[rSCAN] rhombohedral perovskite lanthanum aluminate, -1.6% strain applied along the [0001] axis: calculated direct band gap = 4.365 eV [measured: unstrained LaAlO3 (R-3c): band gap 5.6 eV (single crystal, optical measurement)]
[DD-RSH-CAM] LiBa2AgBr6 (R3): calculated bandgap energy = 5.87 eV
[r2SCAN] GaInAsN (P3m1) (remark: without LO-TO splitting): maximum zone-center phonon frequency (no LO-TO splitting) = 609 cm^-1
[PET-MAD-S 1.6 (machine-learned potential)] strontium orthogermanate (I4/mmm): direction-averaged lattice contribution to the thermal conductivity at room temperature = 9.331 W/(m·K), κ_lat ⊥ c at room temperature = 10.19 W/(m·K), κph ∥ c at room temperature = 7.612 W/(m·K), average lattice thermal conductivity of the isotopically pure crystal at room temperature = 9.391 W/(m·K)
[PBEsol] Ti3B4 (Immm): intrinsic resistivity at 300 K = 12.5 μΩ cm
[PET-OMAD-S (machine-learned potential)] TiRhAl2 (P4/mmm): Hill-averaged shear modulus GH = 80.58 GPa, Hill-averaged Young's modulus = 202.0 GPa, C11 = 241.2 GPa, C12 = 81.20 GPa, C13 = 101.3 GPa, C33 = 184.8 GPa
[HSE06+BSE] gamma-Si3N4 (Fd-3m), +4.5% uniaxial strain along [111], other dimensions held: 589 nm refractive index with excitonic contributions included = 2.306 [measured: unstrained Si3N4 (amorphous): refractive index 2.05 (infrared)]
[LDA] CsRbLiInH6 (P3m1), (0001)-plane biaxial strain: +1.6%: calculated direct band gap = 1.281 eV
[WC] GeSiC (Imm2), uniaxially strained by +3% along [100], zero transverse strain: D(E) averaged from about 0.2 eV below to about 0.2 eV above EF = 0.068 states/eV per atom
[RPA@r2SCAN] barium hexafluorostannate (R-3m): ΔEf = -3.28 eV/atom
[PET-MAD-S 1.6 (machine-learned potential)] Ga3AlN4 (I-42m), (001)-plane biaxial strain: +1.2%: direction-averaged lattice contribution to the thermal conductivity at room temperature = 107.7 W/(m·K), κ_lat ⊥ c at room temperature = 110.1 W/(m·K), κph ∥ c at room temperature = 103.0 W/(m·K), average lattice thermal conductivity of the isotopically pure crystal at room temperature = 116.8 W/(m·K)
[LDA] YSc3C2Se2 (P3m1): D(E) averaged from about 0.2 eV below to about 0.2 eV above EF = 0.103 states/eV per atom
[HSE06] HfSnGe2O8 (Cm): cell volume per atom = 12.0 Å³/atom
[WC] WRuNi2 (I-4m2): cell volume per atom = 12.5 Å³/atom
[DD-RSH-CAM] CsAgOsO4 (I-4): calculated direct band gap = 3.662 eV
[r2SCAN] B2 ScCo: cell length a = 3.140 Å, mass per unit volume = 5.571 g cm⁻³, average nearest-neighbour interatomic distance = 2.720 Å [measured: a = 3.16 Å (CsCl type)]